Q: What does r2SCAN+rVV10 give for BaBi2O4 [No. 12]?
A: The aa component of the lattice thermal conductivity tensor at 300 K (BTE with r2SCAN force constants) is 0.93 W/(m·K), the lattice thermal cond. κ_latt ∥ b (T = 300 K, r2SCAN, Boltzmann eq.) is 5.04 W/(m·K), the lattice contribution to the c-axis thermal conductivity at 300 K from Boltzmann transport theory at the r2SCAN level is 1.31 W/(m·K), the mean free path above which phonons carry half of the heat at 300 K (Boltzmann transport, r²SCAN) is 10.2 nm, the directionally averaged lattice thermal conductivity κ_l at 300 K for a monoisotopic composition (Peierls–Boltzmann equation, r2SCAN) is 2.43 W/(m·K) and the relative weight of four-phonon processes in the scattering of heat-conducting phonons at 300 K (r2SCAN Boltzmann transport) is 8.8 %.

Task: estimate the DFT (r2SCAN) result for monoclinic Cu2GeS3.
Answer: aa component of the lattice thermal conductivity tensor at 300 K (BTE with r2SCAN force constants) 6.26 W/(m·K), lattice thermal cond. κ_latt ∥ b (T = 300 K, r2SCAN, Boltzmann eq.) 6.02 W/(m·K), lattice contribution to the c-axis thermal conductivity at 300 K from Boltzmann transport theory at the r2SCAN level 6.21 W/(m·K), mean free path above which phonons carry half of the heat at 300 K (Boltzmann transport, r²SCAN) 139.4 nm, directionally averaged lattice thermal conductivity κ_l at 300 K for a monoisotopic composition (Peierls–Boltzmann equation, r2SCAN) 6.12 W/(m·K) and relative weight of four-phonon processes in the scattering of heat-conducting phonons at 300 K (r2SCAN Boltzmann transport) 12.7 %
In experiments on Cu2GeS3 (Cc), the thermal conductivity is 1.2 W/(m K) (polycrystal, 298 K).

Q: What does DFT (r2SCAN) give for Ag2CdSnTe4 [No. 121]?
A: The aa component of the lattice thermal conductivity tensor at 300 K (BTE with r2SCAN force constants) is 1.34 W/(m·K), the lattice thermal cond. κ_latt ∥ b (T = 300 K, r2SCAN, Boltzmann eq.) is 1.34 W/(m·K), the lattice contribution to the c-axis thermal conductivity at 300 K from Boltzmann transport theory at the r2SCAN level is 1.16 W/(m·K), the mean free path above which phonons carry half of the heat at 300 K (Boltzmann transport, r²SCAN) is 52.3 nm, the directionally averaged lattice thermal conductivity κ_l at 300 K for a monoisotopic composition (Peierls–Boltzmann equation, r2SCAN) is 1.28 W/(m·K) and the relative weight of four-phonon processes in the scattering of heat-conducting phonons at 300 K (r2SCAN Boltzmann transport) is 33.2 %.

Q: What does DFT (r2SCAN) give for hexagonal LiSbZn?
A: The aa component of the lattice thermal conductivity tensor at 300 K (BTE with r2SCAN force constants) is 1.98 W/(m·K), the lattice thermal cond. κ_latt ∥ b (T = 300 K, r2SCAN, Boltzmann eq.) is 1.98 W/(m·K), the lattice contribution to the c-axis thermal conductivity at 300 K from Boltzmann transport theory at the r2SCAN level is 2.37 W/(m·K), the mean free path above which phonons carry half of the heat at 300 K (Boltzmann transport, r²SCAN) is 10.5 nm, the directionally averaged lattice thermal conductivity κ_l at 300 K for a monoisotopic composition (Peierls–Boltzmann equation, r2SCAN) is 2.12 W/(m·K) and the relative weight of four-phonon processes in the scattering of heat-conducting phonons at 300 K (r2SCAN Boltzmann transport) is 18.0 %.

Q: What does DFT (r2SCAN) give for CuPN2 [I-42d]?
A: The aa component of the lattice thermal conductivity tensor at 300 K (BTE with r2SCAN force constants) is 14.03 W/(m·K), the lattice thermal cond. κ_latt ∥ b (T = 300 K, r2SCAN, Boltzmann eq.) is 14.03 W/(m·K), the lattice contribution to the c-axis thermal conductivity at 300 K from Boltzmann transport theory at the r2SCAN level is 17.11 W/(m·K), the mean free path above which phonons carry half of the heat at 300 K (Boltzmann transport, r²SCAN) is 317.2 nm, the directionally averaged lattice thermal conductivity κ_l at 300 K for a monoisotopic composition (Peierls–Boltzmann equation, r2SCAN) is 15.11 W/(m·K) and the relative weight of four-phonon processes in the scattering of heat-conducting phonons at 300 K (r2SCAN Boltzmann transport) is 18.3 %.

Task: estimate the DFT (r2SCAN) result for BaO6Sb2 [No. 162].
Answer: aa component of the lattice thermal conductivity tensor at 300 K (BTE with r2SCAN force constants) 10.60 W/(m·K), lattice thermal cond. κ_latt ∥ b (T = 300 K, r2SCAN, Boltzmann eq.) 10.60 W/(m·K), lattice contribution to the c-axis thermal conductivity at 300 K from Boltzmann transport theory at the r2SCAN level 3.93 W/(m·K), mean free path above which phonons carry half of the heat at 300 K (Boltzmann transport, r²SCAN) 24.5 nm, directionally averaged lattice thermal conductivity κ_l at 300 K for a monoisotopic composition (Peierls–Boltzmann equation, r2SCAN) 8.44 W/(m·K) and relative weight of four-phonon processes in the scattering of heat-conducting phonons at 300 K (r2SCAN Boltzmann transport) 6.7 %

Task: estimate the DFT (r2SCAN) result for scheelite GeHfO4.
Answer: aa component of the lattice thermal conductivity tensor at 300 K (BTE with r2SCAN force constants) 13.82 W/(m·K), lattice thermal cond. κ_latt ∥ b (T = 300 K, r2SCAN, Boltzmann eq.) 13.82 W/(m·K), lattice contribution to the c-axis thermal conductivity at 300 K from Boltzmann transport theory at the r2SCAN level 9.71 W/(m·K), mean free path above which phonons carry half of the heat at 300 K (Boltzmann transport, r²SCAN) 56.9 nm, directionally averaged lattice thermal conductivity κ_l at 300 K for a monoisotopic composition (Peierls–Boltzmann equation, r2SCAN) 12.57 W/(m·K) and relative weight of four-phonon processes in the scattering of heat-conducting phonons at 300 K (r2SCAN Boltzmann transport) 2.0 %

Task: estimate the DFT (r2SCAN) result for Cu2O3Ti [No. 36].
Answer: aa component of the lattice thermal conductivity tensor at 300 K (BTE with r2SCAN force constants) 2.31 W/(m·K), lattice thermal cond. κ_latt ∥ b (T = 300 K, r2SCAN, Boltzmann eq.) 2.17 W/(m·K), lattice contribution to the c-axis thermal conductivity at 300 K from Boltzmann transport theory at the r2SCAN level 1.48 W/(m·K), mean free path above which phonons carry half of the heat at 300 K (Boltzmann transport, r²SCAN) 3.4 nm, directionally averaged lattice thermal conductivity κ_l at 300 K for a monoisotopic composition (Peierls–Boltzmann equation, r2SCAN) 2.00 W/(m·K) and relative weight of four-phonon processes in the scattering of heat-conducting phonons at 300 K (r2SCAN Boltzmann transport) 29.0 %

Q: What does DFT (r2SCAN) give for Cu3Dy3Sb4 [No. 220]?
A: The aa component of the lattice thermal conductivity tensor at 300 K (BTE with r2SCAN force constants) is 2.13 W/(m·K), the lattice thermal cond. κ_latt ∥ b (T = 300 K, r2SCAN, Boltzmann eq.) is 2.13 W/(m·K), the lattice contribution to the c-axis thermal conductivity at 300 K from Boltzmann transport theory at the r2SCAN level is 2.13 W/(m·K), the mean free path above which phonons carry half of the heat at 300 K (Boltzmann transport, r²SCAN) is 36.0 nm, the directionally averaged lattice thermal conductivity κ_l at 300 K for a monoisotopic composition (Peierls–Boltzmann equation, r2SCAN) is 2.15 W/(m·K) and the relative weight of four-phonon processes in the scattering of heat-conducting phonons at 300 K (r2SCAN Boltzmann transport) is 4.7 %.

Q: What does DFT (r2SCAN) give for NiSi3P4 [I-42m]?
A: The aa component of the lattice thermal conductivity tensor at 300 K (BTE with r2SCAN force constants) is 48.62 W/(m·K), the lattice thermal cond. κ_latt ∥ b (T = 300 K, r2SCAN, Boltzmann eq.) is 48.62 W/(m·K), the lattice contribution to the c-axis thermal conductivity at 300 K from Boltzmann transport theory at the r2SCAN level is 41.93 W/(m·K), the mean free path above which phonons carry half of the heat at 300 K (Boltzmann transport, r²SCAN) is 228.1 nm, the directionally averaged lattice thermal conductivity κ_l at 300 K for a monoisotopic composition (Peierls–Boltzmann equation, r2SCAN) is 48.29 W/(m·K) and the relative weight of four-phonon processes in the scattering of heat-conducting phonons at 300 K (r2SCAN Boltzmann transport) is 4.5 %.
When it is measured, the thermal conductivity is 10 W/(m K) (polycrystal, 300 K, PPMS thermal transport option).

Task: estimate the DFT (r2SCAN) result for Ba3O7Sn2 [No. 139].
Answer: aa component of the lattice thermal conductivity tensor at 300 K (BTE with r2SCAN force constants) 6.25 W/(m·K), lattice thermal cond. κ_latt ∥ b (T = 300 K, r2SCAN, Boltzmann eq.) 6.25 W/(m·K), lattice contribution to the c-axis thermal conductivity at 300 K from Boltzmann transport theory at the r2SCAN level 3.32 W/(m·K), mean free path above which phonons carry half of the heat at 300 K (Boltzmann transport, r²SCAN) 34.4 nm, directionally averaged lattice thermal conductivity κ_l at 300 K for a monoisotopic composition (Peierls–Boltzmann equation, r2SCAN) 5.30 W/(m·K) and relative weight of four-phonon processes in the scattering of heat-conducting phonons at 300 K (r2SCAN Boltzmann transport) 9.4 %

Task: estimate the r2SCAN+rVV10 result for chalcopyrite AgAlSe2.
Answer: aa component of the lattice thermal conductivity tensor at 300 K (BTE with r2SCAN force constants) 0.76 W/(m·K), lattice thermal cond. κ_latt ∥ b (T = 300 K, r2SCAN, Boltzmann eq.) 0.76 W/(m·K), lattice contribution to the c-axis thermal conductivity at 300 K from Boltzmann transport theory at the r2SCAN level 0.62 W/(m·K), mean free path above which phonons carry half of the heat at 300 K (Boltzmann transport, r²SCAN) 4.3 nm, directionally averaged lattice thermal conductivity κ_l at 300 K for a monoisotopic composition (Peierls–Boltzmann equation, r2SCAN) 0.72 W/(m·K) and relative weight of four-phonon processes in the scattering of heat-conducting phonons at 300 K (r2SCAN Boltzmann transport) 36.9 %

Q: What does DFT (r2SCAN) give for AlLiSe2 [No. 33]?
A: The aa component of the lattice thermal conductivity tensor at 300 K (BTE with r2SCAN force constants) is 8.81 W/(m·K), the lattice thermal cond. κ_latt ∥ b (T = 300 K, r2SCAN, Boltzmann eq.) is 8.59 W/(m·K), the lattice contribution to the c-axis thermal conductivity at 300 K from Boltzmann transport theory at the r2SCAN level is 9.78 W/(m·K), the mean free path above which phonons carry half of the heat at 300 K (Boltzmann transport, r²SCAN) is 159.4 nm, the directionally averaged lattice thermal conductivity κ_l at 300 K for a monoisotopic composition (Peierls–Boltzmann equation, r2SCAN) is 9.48 W/(m·K) and the relative weight of four-phonon processes in the scattering of heat-conducting phonons at 300 K (r2SCAN Boltzmann transport) is 11.3 %.

Q: What does r2SCAN+D4 give for SSiTe [No. 14]?
A: The aa component of the lattice thermal conductivity tensor at 300 K (BTE with r2SCAN force constants) is 1.28 W/(m·K), the lattice thermal cond. κ_latt ∥ b (T = 300 K, r2SCAN, Boltzmann eq.) is 3.37 W/(m·K), the lattice contribution to the c-axis thermal conductivity at 300 K from Boltzmann transport theory at the r2SCAN level is 5.17 W/(m·K), the relative weight of four-phonon processes in the scattering of heat-conducting phonons at 300 K (r2SCAN Boltzmann transport) is 11.0 %, the mean free path above which phonons carry half of the heat at 300 K (Boltzmann transport, r²SCAN) is 40.9 nm and the directionally averaged lattice thermal conductivity κ_l at 300 K for a monoisotopic composition (Peierls–Boltzmann equation, r2SCAN) is 3.35 W/(m·K).

Q: What does DFT (r2SCAN) give for Fe2Se4Si [No. 62] (remark: without scattering by spins)?
A: The aa component of the lattice thermal conductivity tensor at 300 K (BTE with r2SCAN force constants) is 1.50 W/(m·K), the lattice thermal cond. κ_latt ∥ b (T = 300 K, r2SCAN, Boltzmann eq.) is 2.17 W/(m·K), the lattice contribution to the c-axis thermal conductivity at 300 K from Boltzmann transport theory at the r2SCAN level is 2.71 W/(m·K), the directionally averaged lattice thermal conductivity κ_l at 300 K for a monoisotopic composition (Peierls–Boltzmann equation, r2SCAN) is 2.16 W/(m·K) and the phonon thermal conductivity κ_ph in the direction where it is highest, from the Boltzmann equation with r2SCAN at 300 K is 2.71 W/(m·K).

Task: estimate the r2SCAN+rVV10 result for AgCuIn2S2Te2 [No. 5].
Answer: aa component of the lattice thermal conductivity tensor at 300 K (BTE with r2SCAN force constants) 1.62 W/(m·K), lattice thermal cond. κ_latt ∥ b (T = 300 K, r2SCAN, Boltzmann eq.) 1.28 W/(m·K), lattice contribution to the c-axis thermal conductivity at 300 K from Boltzmann transport theory at the r2SCAN level 1.87 W/(m·K), mean free path above which phonons carry half of the heat at 300 K (Boltzmann transport, r²SCAN) 43.2 nm, directionally averaged lattice thermal conductivity κ_l at 300 K for a monoisotopic composition (Peierls–Boltzmann equation, r2SCAN) 1.63 W/(m·K) and relative weight of four-phonon processes in the scattering of heat-conducting phonons at 300 K (r2SCAN Boltzmann transport) 23.7 %

Q: What does r2SCAN+rVV10 give for ClNdNi [No. 164]?
A: The aa component of the lattice thermal conductivity tensor at 300 K (BTE with r2SCAN force constants) is 6.06 W/(m·K), the lattice thermal cond. κ_latt ∥ b (T = 300 K, r2SCAN, Boltzmann eq.) is 6.06 W/(m·K), the lattice contribution to the c-axis thermal conductivity at 300 K from Boltzmann transport theory at the r2SCAN level is 0.87 W/(m·K), the mean free path above which phonons carry half of the heat at 300 K (Boltzmann transport, r²SCAN) is 29.7 nm, the directionally averaged lattice thermal conductivity κ_l at 300 K for a monoisotopic composition (Peierls–Boltzmann equation, r2SCAN) is 4.41 W/(m·K) and the relative weight of four-phonon processes in the scattering of heat-conducting phonons at 300 K (r2SCAN Boltzmann transport) is 5.0 %.

Task: estimate the r2SCAN+rVV10 result for AgAlGeTe4 [No. 82].
Answer: aa component of the lattice thermal conductivity tensor at 300 K (BTE with r2SCAN force constants) 2.48 W/(m·K), lattice thermal cond. κ_latt ∥ b (T = 300 K, r2SCAN, Boltzmann eq.) 2.48 W/(m·K), lattice contribution to the c-axis thermal conductivity at 300 K from Boltzmann transport theory at the r2SCAN level 2.50 W/(m·K), mean free path above which phonons carry half of the heat at 300 K (Boltzmann transport, r²SCAN) 65.4 nm, directionally averaged lattice thermal conductivity κ_l at 300 K for a monoisotopic composition (Peierls–Boltzmann equation, r2SCAN) 2.51 W/(m·K) and relative weight of four-phonon processes in the scattering of heat-conducting phonons at 300 K (r2SCAN Boltzmann transport) 13.0 %

Q: What does DFT (r2SCAN) give for HfMoSb4 [No. 8] (remark: without scattering by electrons)?
A: The aa component of the lattice thermal conductivity tensor at 300 K (BTE with r2SCAN force constants) is 7.52 W/(m·K), the lattice thermal cond. κ_latt ∥ b (T = 300 K, r2SCAN, Boltzmann eq.) is 6.84 W/(m·K), the lattice contribution to the c-axis thermal conductivity at 300 K from Boltzmann transport theory at the r2SCAN level is 7.86 W/(m·K), the directionally averaged lattice thermal conductivity κ_l at 300 K for a monoisotopic composition (Peierls–Boltzmann equation, r2SCAN) is 7.48 W/(m·K) and the highest directional κ_L at 300 K (r2SCAN) is 7.87 W/(m·K).

Task: estimate the DFT (r2SCAN) result for Ga2MgN4Si [No. 121].
Answer: aa component of the lattice thermal conductivity tensor at 300 K (BTE with r2SCAN force constants) 88.95 W/(m·K), lattice thermal cond. κ_latt ∥ b (T = 300 K, r2SCAN, Boltzmann eq.) 88.95 W/(m·K), lattice contribution to the c-axis thermal conductivity at 300 K from Boltzmann transport theory at the r2SCAN level 80.95 W/(m·K), mean free path above which phonons carry half of the heat at 300 K (Boltzmann transport, r²SCAN) 296.9 nm, directionally averaged lattice thermal conductivity κ_l at 300 K for a monoisotopic composition (Peierls–Boltzmann equation, r2SCAN) 92.19 W/(m·K) and relative weight of four-phonon processes in the scattering of heat-conducting phonons at 300 K (r2SCAN Boltzmann transport) 2.0 %

Q: What does DFT (r2SCAN) give for Zn5In2Te8 [I-4m2]?
A: The aa component of the lattice thermal conductivity tensor at 300 K (BTE with r2SCAN force constants) is 4.23 W/(m·K), the lattice thermal cond. κ_latt ∥ b (T = 300 K, r2SCAN, Boltzmann eq.) is 4.23 W/(m·K), the lattice contribution to the c-axis thermal conductivity at 300 K from Boltzmann transport theory at the r2SCAN level is 4.14 W/(m·K), the mean free path above which phonons carry half of the heat at 300 K (Boltzmann transport, r²SCAN) is 81.3 nm, the directionally averaged lattice thermal conductivity κ_l at 300 K for a monoisotopic composition (Peierls–Boltzmann equation, r2SCAN) is 4.28 W/(m·K) and the relative weight of four-phonon processes in the scattering of heat-conducting phonons at 300 K (r2SCAN Boltzmann transport) is 12.6 %.

Task: estimate the DFT (r2SCAN) result for B2O6Sr3 [No. 167].
Answer: aa component of the lattice thermal conductivity tensor at 300 K (BTE with r2SCAN force constants) 1.31 W/(m·K), lattice thermal cond. κ_latt ∥ b (T = 300 K, r2SCAN, Boltzmann eq.) 1.31 W/(m·K), lattice contribution to the c-axis thermal conductivity at 300 K from Boltzmann transport theory at the r2SCAN level 1.27 W/(m·K), mean free path above which phonons carry half of the heat at 300 K (Boltzmann transport, r²SCAN) 1.8 nm, directionally averaged lattice thermal conductivity κ_l at 300 K for a monoisotopic composition (Peierls–Boltzmann equation, r2SCAN) 1.40 W/(m·K) and relative weight of four-phonon processes in the scattering of heat-conducting phonons at 300 K (r2SCAN Boltzmann transport) 24.5 %

Q: What does DFT (r2SCAN) give for monazite-type O4PY?
A: The aa component of the lattice thermal conductivity tensor at 300 K (BTE with r2SCAN force constants) is 3.94 W/(m·K), the lattice thermal cond. κ_latt ∥ b (T = 300 K, r2SCAN, Boltzmann eq.) is 3.81 W/(m·K), the lattice contribution to the c-axis thermal conductivity at 300 K from Boltzmann transport theory at the r2SCAN level is 3.71 W/(m·K), the mean free path above which phonons carry half of the heat at 300 K (Boltzmann transport, r²SCAN) is 15.5 nm, the directionally averaged lattice thermal conductivity κ_l at 300 K for a monoisotopic composition (Peierls–Boltzmann equation, r2SCAN) is 3.72 W/(m·K) and the relative weight of four-phonon processes in the scattering of heat-conducting phonons at 300 K (r2SCAN Boltzmann transport) is 9.6 %.
Measurements on O4PY (I41/amd) find a thermal conductivity of 12.02 W/(m K) (polycrystal, 98% dense, 293 K, from thermal diffusivity and specific heat).

Q: What does DFT (r2SCAN) give for O6SnSr4 [No. 167]?
A: The aa component of the lattice thermal conductivity tensor at 300 K (BTE with r2SCAN force constants) is 3.02 W/(m·K), the lattice thermal cond. κ_latt ∥ b (T = 300 K, r2SCAN, Boltzmann eq.) is 3.02 W/(m·K), the lattice contribution to the c-axis thermal conductivity at 300 K from Boltzmann transport theory at the r2SCAN level is 4.70 W/(m·K), the mean free path above which phonons carry half of the heat at 300 K (Boltzmann transport, r²SCAN) is 21.8 nm, the directionally averaged lattice thermal conductivity κ_l at 300 K for a monoisotopic composition (Peierls–Boltzmann equation, r2SCAN) is 3.59 W/(m·K) and the relative weight of four-phonon processes in the scattering of heat-conducting phonons at 300 K (r2SCAN Boltzmann transport) is 8.0 %.

Task: estimate the DFT (r2SCAN) result for CuGaCr4Te8 [F-43m] (remark: without scattering by electrons or spins; metallic, and in good metals electrons carry most of the heat; the lattice part leaves out scattering by electrons, so may be too high).
Answer: aa component of the lattice thermal conductivity tensor at 300 K (BTE with r2SCAN force constants) 8.22 W/(m·K), lattice thermal cond. κ_latt ∥ b (T = 300 K, r2SCAN, Boltzmann eq.) 8.22 W/(m·K), lattice contribution to the c-axis thermal conductivity at 300 K from Boltzmann transport theory at the r2SCAN level 8.22 W/(m·K), directionally averaged lattice thermal conductivity κ_l at 300 K for a monoisotopic composition (Peierls–Boltzmann equation, r2SCAN) 8.41 W/(m·K) and phonon thermal conductivity κ_ph in the direction where it is highest, from the Boltzmann equation with r2SCAN at 300 K 8.22 W/(m·K)

Task: estimate the DFT (r2SCAN) result for grossite (Al4CaO7).
Answer: aa component of the lattice thermal conductivity tensor at 300 K (BTE with r2SCAN force constants) 8.85 W/(m·K), lattice thermal cond. κ_latt ∥ b (T = 300 K, r2SCAN, Boltzmann eq.) 7.99 W/(m·K), lattice contribution to the c-axis thermal conductivity at 300 K from Boltzmann transport theory at the r2SCAN level 11.82 W/(m·K), mean free path above which phonons carry half of the heat at 300 K (Boltzmann transport, r²SCAN) 39.0 nm, directionally averaged lattice thermal conductivity κ_l at 300 K for a monoisotopic composition (Peierls–Boltzmann equation, r2SCAN) 9.72 W/(m·K) and relative weight of four-phonon processes in the scattering of heat-conducting phonons at 300 K (r2SCAN Boltzmann transport) 6.5 %

Q: What does DFT (r2SCAN) give for Al3N4Sc [No. 38]?
A: The aa component of the lattice thermal conductivity tensor at 300 K (BTE with r2SCAN force constants) is 117.52 W/(m·K), the lattice thermal cond. κ_latt ∥ b (T = 300 K, r2SCAN, Boltzmann eq.) is 71.95 W/(m·K), the lattice contribution to the c-axis thermal conductivity at 300 K from Boltzmann transport theory at the r2SCAN level is 70.25 W/(m·K), the mean free path above which phonons carry half of the heat at 300 K (Boltzmann transport, r²SCAN) is 88.2 nm, the directionally averaged lattice thermal conductivity κ_l at 300 K for a monoisotopic composition (Peierls–Boltzmann equation, r2SCAN) is 86.63 W/(m·K) and the relative weight of four-phonon processes in the scattering of heat-conducting phonons at 300 K (r2SCAN Boltzmann transport) is 2.0 %.

Task: estimate the DFT (r2SCAN) result for AlIn7P8 [No. 216].
Answer: aa component of the lattice thermal conductivity tensor at 300 K (BTE with r2SCAN force constants) 36.78 W/(m·K), lattice thermal cond. κ_latt ∥ b (T = 300 K, r2SCAN, Boltzmann eq.) 36.78 W/(m·K), lattice contribution to the c-axis thermal conductivity at 300 K from Boltzmann transport theory at the r2SCAN level 36.78 W/(m·K), mean free path above which phonons carry half of the heat at 300 K (Boltzmann transport, r²SCAN) 504.9 nm, directionally averaged lattice thermal conductivity κ_l at 300 K for a monoisotopic composition (Peierls–Boltzmann equation, r2SCAN) 37.12 W/(m·K) and relative weight of four-phonon processes in the scattering of heat-conducting phonons at 300 K (r2SCAN Boltzmann transport) 17.0 %

Task: estimate the DFT (r2SCAN) result for Ca2InSbO6 [P21/c].
Answer: aa component of the lattice thermal conductivity tensor at 300 K (BTE with r2SCAN force constants) 4.90 W/(m·K), lattice thermal cond. κ_latt ∥ b (T = 300 K, r2SCAN, Boltzmann eq.) 4.91 W/(m·K), lattice contribution to the c-axis thermal conductivity at 300 K from Boltzmann transport theory at the r2SCAN level 5.26 W/(m·K), mean free path above which phonons carry half of the heat at 300 K (Boltzmann transport, r²SCAN) 35.6 nm, directionally averaged lattice thermal conductivity κ_l at 300 K for a monoisotopic composition (Peierls–Boltzmann equation, r2SCAN) 5.02 W/(m·K) and relative weight of four-phonon processes in the scattering of heat-conducting phonons at 300 K (r2SCAN Boltzmann transport) 13.4 %

Q: What does DFT (r2SCAN) give for Au3Bi4La3 [No. 220]?
A: The aa component of the lattice thermal conductivity tensor at 300 K (BTE with r2SCAN force constants) is 1.32 W/(m·K), the lattice thermal cond. κ_latt ∥ b (T = 300 K, r2SCAN, Boltzmann eq.) is 1.32 W/(m·K), the lattice contribution to the c-axis thermal conductivity at 300 K from Boltzmann transport theory at the r2SCAN level is 1.32 W/(m·K), the mean free path above which phonons carry half of the heat at 300 K (Boltzmann transport, r²SCAN) is 54.1 nm, the directionally averaged lattice thermal conductivity κ_l at 300 K for a monoisotopic composition (Peierls–Boltzmann equation, r2SCAN) is 1.32 W/(m·K) and the relative weight of four-phonon processes in the scattering of heat-conducting phonons at 300 K (r2SCAN Boltzmann transport) is 4.6 %.

Task: estimate the r2SCAN+rVV10 result for Li2HgSnTe4 [I-42m].
Answer: aa component of the lattice thermal conductivity tensor at 300 K (BTE with r2SCAN force constants) 1.63 W/(m·K), lattice thermal cond. κ_latt ∥ b (T = 300 K, r2SCAN, Boltzmann eq.) 1.63 W/(m·K), lattice contribution to the c-axis thermal conductivity at 300 K from Boltzmann transport theory at the r2SCAN level 0.98 W/(m·K), mean free path above which phonons carry half of the heat at 300 K (Boltzmann transport, r²SCAN) 36.6 nm, directionally averaged lattice thermal conductivity κ_l at 300 K for a monoisotopic composition (Peierls–Boltzmann equation, r2SCAN) 1.43 W/(m·K) and relative weight of four-phonon processes in the scattering of heat-conducting phonons at 300 K (r2SCAN Boltzmann transport) 28.8 %

Q: What does r2SCAN+rVV10 give for CdHgMg2Se4 [No. 121]?
A: The aa component of the lattice thermal conductivity tensor at 300 K (BTE with r2SCAN force constants) is 2.21 W/(m·K), the lattice thermal cond. κ_latt ∥ b (T = 300 K, r2SCAN, Boltzmann eq.) is 2.21 W/(m·K), the lattice contribution to the c-axis thermal conductivity at 300 K from Boltzmann transport theory at the r2SCAN level is 1.28 W/(m·K), the mean free path above which phonons carry half of the heat at 300 K (Boltzmann transport, r²SCAN) is 14.8 nm, the directionally averaged lattice thermal conductivity κ_l at 300 K for a monoisotopic composition (Peierls–Boltzmann equation, r2SCAN) is 1.93 W/(m·K) and the relative weight of four-phonon processes in the scattering of heat-conducting phonons at 300 K (r2SCAN Boltzmann transport) is 27.1 %.